According to PBE, wurtzite InSb [P63mc] has a mean atomic volume of 36.1 Å³/atom. Experiment gives InSb (F-43m) a volume of 33.85 Å³/atom (diffraction). At the PBE+D3(BJ) level, WMoS2Se2 [P-6m2] ((0001)-plane biaxial strain: +0.5%) (remark: doubtful) shows an average high-frequency dielectric constant of 13.36. According to rev-vdW-DF2, MnBi2S4 [R-3m] has an E_form of -0.48 eV atom⁻¹. According to PBE, LuBiAl2O6 [P4/mmm] has a calculated band gap of 2.63 eV. At the PBEsol level, MnFe3 [Pm-3m] ((001)-plane biaxial strain: +1%) (remark: doubtful) shows a mean atomic volume of 10.0 Å³/atom. According to MACE-MPA-0+D3(BJ) (machine-learned potential), Cu2InGaS4 [I-4] ((001)-plane biaxial strain: -1.5%) has a mean atomic volume of 19.5 Å³/atom. At the PBE level, Mn2CoAuGe2 [P-6m2] (remark: not the ground state) shows a magnetization M of 1.13 μB per atom. According to r²SCAN, rock-salt LiCl [Fm-3m] ((110)-plane biaxial strain: -1%) has a mean atomic volume of 16.4 Å³/atom. When unstrained LiCl (Fm-3m) is measured, the volume is 17.00 Å³/atom (diffraction). According to SevenNet-l3i5 (machine-learned potential), ordered Hf0.25Zr0.75O2 [P1] (remark: without LO-TO splitting) has a highest optical phonon frequency at Γ of 721 cm-1. At the PET-OMAD-S+D3(BJ) (machine-learned potential) level, Cd2AsI [P3m1] shows a bulk modulus B of 33 GPa. At the MACE-MPA-0 (machine-learned potential) level, Co3Ir2Si10 [C2/m] shows a mean atomic volume of 14.0 Å³/atom. At the PBE level, PbSrHf2O6 [P4mm] shows a mean atomic volume of 14.5 Å³/atom.